GGA-PBEsol gives the (112̄0) facet of Ru-Co compound RuCo (space group #166) (5.2-Å-thick slab) (remark: not the ground state) an average nearest-neighbour interatomic distance of 2.439 Å, a slab thickness d between the centres of the outermost atoms of 3.638 Å and a shortest interatomic distance of 2.426 Å. HSE06@PBE gives a neutral Si-site vacancy (V(Si)) (site 1 of 2) in Hf1 N8 Si5 (space group #82) (28 atoms/cell) a theoretical energy gap between occupied and unoccupied states of 1.354 eV. HSEsol predicts that a (100) film of Ru2GeSi (about 10 Å thick, with Sn for the outermost Ge) has a theoretical Eg of 0.0 eV. PBE0@PBE gives the (110) surface of vacancy-ordered double perovskite Cs2PtBr6 (space group Fm-3m) (11.3 Å film) a theoretical Eg of 3.1 eV. In experiments on bulk Cs2PtBr6 (Fm-3m), the optical gap is 1.88 eV (powder). GGA-PBEsol gives a neutral Si vacancy (4-fold site) in OsSi (space group R3) (under +1% of biaxial strain in the (111) plane, 32-atom cell, Si-rich) a formation energy of 2.9 eV. PBE+D3(BJ) gives Cd2 Ge1 O6 Sn1 (space group #146) a formation energy per atom of -1.5 eV atom⁻¹. GGA-PBE predicts that a neutral In-site vacancy (V(In)) (site 3 of 3) in ordered In₁.₅Ga₀.₅O₃ (space group #146) (40 atoms/cell) has a mean radial shift ⟨Δr⟩ of the defect's first neighbours (negative if inward) of 0.181 Å and a maximum host-atom displacement of 0.364 Å. GGA-PBE gives a substitutional Bi impurity at the Si site (Bi(Si)) in ordered Ge₁.₅Si₁.₅N₄ (space group #146) (substitution level 1/6) (remark: doubtful: it includes the strain energy of another functional's geometry) a substitution energy of 5.6 eV.